crystal, space group, case, functional, volume per atom [A^3/atom], experimental value
AuFe₃, Pm3̄m, -, r²SCAN, 13.5, -
Ge₂SnC₃, P3m1, -, GGA-PBEsol, 13.6, -
cristobalite-like GeSe₂, I4̄2d, -1.6% uniaxial strain parallel to [100], GGA-PBEsol, 26.5, -
21R-SiC, R3m, +1.5% biaxial strain in the (11-20) plane, GFN1-xTB (tight binding), 11.5, unstrained SiC (P3m1): volume = 10.33 Å³/atom (diffraction)
Al₂CrLi₃O₆, P2₁/c, -, PBE+U, 10.5, -
KBiSn2O6, Amm2, -2% uniaxial strain along [010], GGA-PBE, 14.1, -
Sn₃ScSi₄, Pm3̄m, -, PET-OMat-S (machine-learned potential), 22.1, -
SnHfS₄, P3̄m1, -0.8% uniaxial strain parallel to [112̄0], PET-OMAD-S+D3(BJ) (machine-learned potential), 20.6, -
CuGaS2, P3m1, -1% biaxial strain in the (0001) plane, PET-OMat-S (machine-learned potential), 19.1, unstrained CuGaS2 (I-42d): volume = 18.75 Å³/atom (diffraction)
BiAs, R3m, -, rVV10, 30.0, -
ordered Zr₀.₅Ti₀.₅O₂, I4₁/a, -, GGA-PBEsol, 10.6, -
In₂Sc₂YN₅, Imm2, -, LDA, 12.1, -